Computed values

formula & symmetry & functional & volume [Å³/atom] & measured \\
\hline
CrP2 & C2/m & r2SCAN+rVV10 & 12.4 & - \\
ScGaAl3 & Cmmm & r²SCAN & 16.8 & - \\
AlI$_{3}$ & P2$_{1}$/c & r2SCAN+rVV10 & 41.2 & volume = 41.17 Å³/atom (diffraction) \\
LaPdSi3 & I4mm & r²SCAN & 18.4 & - \\
Cs$_{3}$P$_{11}$ & R32 & r²SCAN & 34.3 & - \\
LaCI & C2/m & r²SCAN & 29.6 & - \\
WCoP$_{2}$ & P6$_{3}$/mmc & r²SCAN & 13.1 & - \\
double perovskite Ba$_{2}$InTaO$_{6}$ & - & r2SCANh & 14.2 & - \\
Ni$_{3}$Ga$_{2}$Si & P6/mmm & r²SCAN & 13.5 & - \\
CaPb$_{2}$TeO$_{6}$ & R$\bar{3}$ & r2SCAN+rVV10 & 14.2 & - \\
Pb$_{2}$MoO$_{5}$ & C2/m & r²SCAN & 17.5 & volume = 16.98 Å³/atom (diffraction) \\
rocksalt LaAs & - & r²SCAN & 29.8 & volume = 28.72 Å³/atom (diffraction) \\
Mg$_{3}$MoO$_{6}$ & R$\bar{3}$ & r2SCAN+U & 10.8 & - \\
Cs2AuF & R-3m & r2SCAN+rVV10 & 34.0 & - \\
La6YTh & Fm-3m & PBEsol & 33.1 & - \\
BiInSe$_{3}$ & R3m & r²SCAN & 28.3 & - \\
Na2LiNbO4 & P2/c & r²SCAN & 11.0 & - \\
Mg$_{2}$AuGa$_{3}$ & P6$_{3}$/mmc & r²SCAN & 17.7 & - \\
Co2B & I4/mcm & LDA & 8.1 & volume = 8.85 Å³/atom (diffraction) \\
monoclinic HgSnP₂Se₆ & P2₁, #4 & r2SCANh & 27.8 & - \\
Tl$_{2}$InSb & P4/nmm & r²SCAN & 30.0 & - \\
In$_{2}$TiO$_{5}$ & Imm2 & optB86b-vdW & 13.5 & - \\
GaNS$_{2}$Cl$_{6}$ & Imm2 & r2SCAN+D4 & 30.7 & - \\
VCoB$_{3}$ & Cmcm & r²SCAN & 8.4 & volume = 7.95 Å³/atom (diffraction) \\
CaSO$_{4}$·2H$_{2}$O gypsum & - & r²SCAN & 10.2 & volume = 10.32 Å³/atom (diffraction) \\
Cs$_{3}$Sb$_{2}$Br$_{9}$ & P$\bar{3}$m1 & r2SCAN+rVV10 & 36.6 & volume = 37.80 Å³/atom (diffraction) \\
TlCdF3 & Pm-3m & HSE06 & 17.6 & - \\
Cs$_{2}$SrV$_{2}$O$_{7}$ & R$\bar{3}$m & r²SCAN & 21.7 & - \\
NaGaSe$_{2}$ & Fdd2 & r2SCAN+rVV10 & 24.9 & - \\
NaNH$_{2}$ & C2/c & r2SCAN+D3 & 9.7 & NaNH2 (Fddd): volume = 11.79 Å³/atom (diffraction) \\
MgCr$_{4}$SiB$_{4}$ & Cmmm & r²SCAN & 9.5 & - \\
BrF$_{3}$ & P2$_{1}$2$_{1}$2$_{1}$ & r2SCAN+D4 & 15.8 & BrF3 (Cmc21): volume = 16.07 Å³/atom (diffraction) \\